Calculated properties

- Bi3In3Sc10 [P-62m]: r2SCAN meta-GGA magnetization M 0.08 Bohr magnetons per atom
- MnZrSnO6 [P42nm]: r2SCAN+U magnetization M 0.00 Bohr magnetons per atom
- Na3PuV2S6 [C2/m]: r2SCAN meta-GGA magnetization M 0.75 Bohr magnetons per atom
- NiCe2BaS5 [I4/mcm]: r2SCAN meta-GGA magnetization M 0.00 Bohr magnetons per atom
- La3In4 [Immm]: r2SCAN meta-GGA magnetization M 0.12 Bohr magnetons per atom
- CoFe2Se4 [Cm]: r2SCAN meta-GGA magnetization M 0.15 Bohr magnetons per atom
- HgCuLi2Cl6 [P1]: r2SCAN meta-GGA magnetization M 0.00 Bohr magnetons per atom
- kagome Sn2Fe3 [R-3m]: r2SCAN meta-GGA magnetization M 1.46 Bohr magnetons per atom; vs observed: net moment = 1.18 μB/atom (roughly, at 5 K)
- Fe2Cs9O8 [C2/c]: r2SCAN+U magnetization M 0.47 Bohr magnetons per atom
- CrMnInC [P-3m1]: r2SCAN meta-GGA magnetization M 0.00 Bohr magnetons per atom
- TiScS [P4/nmm]: r2SCAN meta-GGA magnetization M 0.00 Bohr magnetons per atom
- FrUP2O8 [P-3m1]: r2SCAN+U magnetization M 0.08 Bohr magnetons per atom
- Ru2PaBa3O9 [P-3m1]: r2SCAN meta-GGA magnetization M 0.20 Bohr magnetons per atom
- GaGdI [P-3m1]: r2SCAN+rVV10 magnetization M 0.00 Bohr magnetons per atom
- PaTe2At2 [C2/m]: r2SCAN+rVV10 magnetization M 0.00 Bohr magnetons per atom
- Eu3B4H12O3 [Cmc21]: r2SCAN meta-GGA magnetization M 0.95 Bohr magnetons per atom
- MnLi2Cl5 [Cm]: r2SCAN+U magnetization M 0.00 Bohr magnetons per atom
- SrNi [P63/mmc]: r2SCAN+rVV10 magnetization M 0.00 Bohr magnetons per atom
- YCrF5 [P21/c]: r2SCAN+U magnetization M 0.57 Bohr magnetons per atom
- RuCoGd [Imma]: r2SCAN meta-GGA magnetization M 1.71 Bohr magnetons per atom
- Sn3InTi12 [Pmmm]: r2SCAN meta-GGA magnetization M 0.88 Bohr magnetons per atom
- NiMgGe2O6 [C2/c]: r2SCAN+U magnetization M 0.00 Bohr magnetons per atom
- IrEuRbH6 [F-43m]: r2SCAN meta-GGA magnetization M 0.78 Bohr magnetons per atom
- IrVNb2 [P42/mmc]: r2SCAN meta-GGA magnetization M 0.00 Bohr magnetons per atom